{"formula": "UNaF6", "sg": "No. 148", "xc": "r2SCAN+rVV10", "V/N [Å^3/atom]": 16}
{"formula": "GeO2", "sg": "Pnnm", "xc": "r2SCAN+rVV10", "V/N [Å^3/atom]": 10, "observed": "GeO2 (P42/mnm): volume 9.21 Å³/atom (diffraction)"}
{"formula": "CuLi2O2", "sg": "No. 15", "xc": "a study of an altermagnet's splitting in HSE06 (with r2SCAN's k-mesh correction)", "remark": "from a coarse k-mesh", "HSE06 mean altermagnetic band splitting [eV]": 0.109}
{"formula": "Sc5Au2F21", "sg": "No. 2", "xc": "r2SCAN+rVV10", "V/N [Å^3/atom]": 16}
{"formula": "chalcopyrite AlCuTe2", "xc": "an optimally tuned hybrid with spin-orbit coupling", "calculated energy band gap [eV]": 2.3, "observed": "band gap 2.06 eV (chalcopyrite, 300 K)"}
{"formula": "NaTl2CuS2", "sg": "P-4m2", "xc": "r2SCAN", "density [g/cm³]": 6.73, "cohesive energy [eV/atom]": 2.99}
{"formula": "rhombohedral CrCl3", "xc": "r2SCANh", "electronic band gap (r2SCANh hybrid meta-GGA) [eV]": 3.54, "E_g,dir − E_g (r2SCANh) [eV]": 0.06, "observed": "optical gap 1.76 eV (single crystal, low-temperature absorbance)"}
{"formula": "FeMn3H", "sg": "No. 123", "xc": "r2SCAN", "density [g/cm³]": 6.55, "cohesive energy [eV/atom]": 3.31, "N(E_F) [per eV per atom]": 0.512}